| compound | symmetry | case | method | remark | result | experimental value |
|---|---|---|---|---|---|---|
| V2Pt2S6TeSe | P1 | no spin | rMS-RPBEl | - | computed band gap Eg 0.00 eV | - |
| Bi₃Se₃O | No. 176 | - | SevenNet-0 (machine-learned potential) | - | lowest optical phonon frequency at Γ (imaginary shown as negative) -27.90 cm⁻¹ | - |
| SrRhO₃ | No. 194 | - | MS-B86bl | doubtful | extinction coefficient κ (λ = 193 nm) 1.352 | - |
| FeCdSi₅ | No. 40 | - | DFT-PBEsol | - | ΔEf 0.09 eV/atom | - |
| ordered Ta₀.₁Nb₀.₉ | No. 123 | -1% isotropic strain within the (001) plane | LAK | doubtful: the k-mesh, or the interpolation on it, may be too coarse | density of electronic states g(E) within roughly 0.2 eV on either side of the Fermi level 1.427 states/eV per atom | - |
| MgNi₂TaO₆ | No. 146 | - | DFT-PBEsol | - | atomic volume 10.1 Å3/atom | - |
| Pd7Sn | Fm-3m | - | MACE-MPA-0 (machine-learned potential) | - | B0 144 GPa | - |
| C₃H₉ClSi | No. 11 | +2% isotropic strain within the (100) plane | PET-OMat-S+D3(BJ) (machine-learned potential) | - | atomic volume 11.2 Å3/atom | unstrained C3H9ClSi (P21/m): volume = 11.72 Å³/atom (157 K, diffraction) |
| A15 Fe | Pm-3n | - | DFT-PBEsol | - | atomic volume 10.9 Å3/atom | Fe (Im-3m): volume = 11.78 Å³/atom (diffraction) |
| Pd₄In₃ | No. 148 | uniaxial strain ε = +0.75% along [11̄00] | DFT-HSE06 | - | computed band gap Eg 0.00 eV | - |
| MnCo₂PtNi₄ | No. 123 | - | vdW-DF2 | - | computed band gap Eg 0.00 eV | - |
| MgPb₄S₄Se | No. 160 | - | WC | - | computed band gap Eg 0.35 eV | - |
| HfZrNi₂Si₄ | No. 99 | pressurized to 4 GPa | DFT-HSE06 | - | computed band gap Eg 0.00 eV | - |
| Cd₇ZnSeTe₇ | No. 160 | -1% isotropic strain within the (0001) plane | DFT-PBEsol | - | atomic volume 32.4 Å3/atom | - |
| Hf2Ni4ZnAl | P-3m1 | - | DFT-PBEsol | - | lowest optical phonon frequency at Γ (imaginary shown as negative) 94.82 cm⁻¹ | - |
| La₂Pt₈NiPd | No. 191 | under biaxial strain of +2% in the (101̄0) plane, other dimensions fixed | DFT-HSE06 | - | computed band gap Eg 0.00 eV | - |